DFT results

With r2SCAN, we obtain for Ruddlesden-Popper Ba2ZrO4 (I4/mmm) (+1.5% shear strain between [001] and [100]) a computed E_g (direct) of 3.747 eV.
With r2SCAN0, we obtain for triclinic ordered PbS0.5Te0.5 (P-1) a computed bandgap energy of 1.81 eV.
With r2SCAN+rVV10, we obtain for tetragonal carbon dioxide (P4_2/mnm) (started as P42/mnm) a heat of formation of -1.40 eV atom⁻¹.
Calculations on rhombohedral Pb2ScBiO6 (R-3) with r2SCAN yield an average electron effective mass of 0.55 m₀.
Calculations on Li2TaNbO6 (Imm2) with r2SCAN yield an average volume per atom of 12.4 Å3/atom.
Calculations on monoclinic Co3NiAl2 (Cm) (+1.6% biaxial strain in the (100) plane, other dimensions held) with PBEsol yield a N(E) within ~0.2 eV of E_F of 1.100 states/eV per atom, a spin polarisation of the electronic states near the Fermi level of -44.17 %, a maximum local spin moment of 1.185 Bohr magnetons, an E_strained − E_unstrained of 6.211 meV per atom and an average in-plane stress (tensile positive) of 5.343 GPa.
As measured, AgAlO2 (Pna21) has an optical gap of 2.8 eV (give or take 0.1, at an unstated temperature, by diffuse reflectance, on a powder). With r2SCAN, we obtain for β-silver aluminium oxide a computed bandgap energy of 1.25 eV.
With r2SCAN, we obtain for Ti4CrCN4 (I4mm) a N(E) within ~0.2 eV of E_F of 0.311 states/eV per atom, a spin polarisation of the electronic states near the Fermi level of -13.84 % and a maximum local spin moment of 2.615 Bohr magnetons.
With HSE06, we obtain for monoclinic Ni2Fe2Co2Pd (Cm) (R3m order with 25% unlike pairs) a computed bandgap energy of 0.00 eV.
Calculations on ZrHfSnTe6 (P3m1) with BEEF-vdW yield a lowest zone-center optical phonon frequency (negative if imaginary) of 10.30 cm⁻¹.
Calculations on MoCu2 (I4/mmm) with SevenNet-0 (machine-learned potential) (remark: without LO-TO splitting) yield a highest phonon wavenumber at q = 0 (without LO–TO splitting) of 202 cm⁻¹.
Calculations on rhombohedral CoAgAl5 (R3m) with PET-OMat-S (machine-learned potential) yield a stiffness matrix element C44 of 41.77 GPa, an isotropic Poisson ratio (VRH) of 0.320, a polycrystalline longitudinal elastic wave velocity v_l of 5.648 km s⁻¹, a polycrystalline transverse sound velocity of 2.908 km s⁻¹ and a θ_D from elastic constants of 389.6 K.
With mTASK, we obtain for monoclinic RuBi2O6 (C2/m) (+1.6% biaxial strain in the (100) plane) a N(E) within ~0.4 eV of E_F of 0.250 states/eV per atom.
Calculations on monoclinic SnGe5SeTe5 (Cm) (+3% uniaxial strain along [001], other dimensions held) with r2SCAN yield a mean nearest-neighbour (NN) spacing of 2.788 Å, a minimum distance from Sn to its nearest neighbors of 2.825 Å and a maximum first-shell bond length around tin of 3.417 Å.
Calculations on tetragonal ZrCrCu (P4/nmm) with MS-PBEl (remark: not the ground state; doubtful: it includes the strain energy of another functional's geometry) yield a heat of formation of 0.21 eV atom⁻¹.
With r2SCAN, we obtain for rhombohedral Cd2Zn5Se7 (R3m) a theoretical density of 5.369 g cm⁻³, a mean nearest-neighbour (NN) spacing of 2.475 Å, a lattice constant a of 4.088 Å, a lattice constant c of 70.81 Å and a Se-site bond length averaged over the 4 nearest neighbours of 2.515 Å.
Calculations on rhombohedral MgCd6S7 (R3m) (-0.75% biaxial strain in the (0001) plane) with r2SCAN yield an average volume per atom of 24.8 Å3/atom.
With PET-MAD-S 1.6 (machine-learned potential), we obtain for rhombohedral Ti3MoC4 (R-3m) (remark: without LO-TO splitting) a highest phonon wavenumber at q = 0 (without LO–TO splitting) of 681 cm⁻¹.
Calculations on triclinic C18H15ClF3NO (P1) with LDA yield an average electron effective mass of 1.99 m₀.
With r2SCAN, we obtain for tetragonal Ge5C3 (P-4m2) a lattice constant a of 3.440 Å, a lattice constant c of 10.14 Å, a theoretical density of 5.523 g cm⁻³ and a mean nearest-neighbour (NN) spacing of 2.090 Å.
Calculations on trigonal NbMo2CrN4 (P3m1) (P3m1 order with 9% unlike pairs) with PBEsol yield a N(E) within ~0.4 eV of E_F of 0.545 states/eV per atom.
Calculations on tetragonal Fe7Al (I4/mmm) (+3.6% biaxial strain in the (001) plane, other dimensions held) with MACE-MPA-0 (machine-learned potential) yield an E_strained − E_unstrained of 34.76 meV per atom and an average in-plane stress (tensile positive) of 11.89 GPa.
With PET-OMAD-S (machine-learned potential), we obtain for SrAuIn2Ge (I4mm) a bulk elastic modulus of 58 GPa.
With BEEF-vdW, we obtain for Ti4Ru3Cu (Fmmm) (remark: doubtful: it includes the strain energy of another functional's geometry) an E − E(Pmmm ordering) of 5.362 meV per atom.
With r2SCAN, we obtain for rhombohedral KTlC2O6 (R-3) (remark: doubtful) a directionally averaged hole effective mass (harmonic mean) of 3.244 m₀.
With PBEsol, we obtain for orthorhombic CrNi3 (Pmmm) (+1.5% biaxial strain in the (001) plane) a lattice constant a of 2.482 Å, a b of 3.567 Å, a lattice constant c of 4.823 Å, a theoretical density of 8.872 g cm⁻³, a mean nearest-neighbour (NN) spacing of 2.402 Å and a minimum distance from Ni to its nearest neighbors of 2.392 Å.
Calculations on hexagonal BaGe3O4 (P-62c) with evGW@r2SCAN yield a computed E_g (direct) of 3.728 eV.
Calculations on orthorhombic SrGe2Se3 (Immm) with PBEsol yield an average volume per atom of 24.6 Å3/atom.
With PBEsol, we obtain for monoclinic CrIr2 (Cm) a lattice constant a of 9.648 Å, a b of 2.680 Å, a lattice constant c of 6.287 Å, a theoretical density of 18.35 g cm⁻³, a mean nearest-neighbour (NN) spacing of 2.563 Å and a β (conventional cell) of 103.7 °.
Calculations on orthorhombic Cs3AgGe4 (Pmmn) with MACE-MPA-0 (machine-learned potential) yield a lowest zone-center optical phonon frequency (negative if imaginary) of 17.97 cm⁻¹.
With r2SCAN, we obtain for Hg2SnS2Te (I4/mmm) an average volume per atom of 25.1 Å3/atom.
Calculations on tetragonal LuCoGe3 (I4mm) with r2SCAN yield a N(E) within ~0.2 eV of E_F of 0.273 states/eV per atom.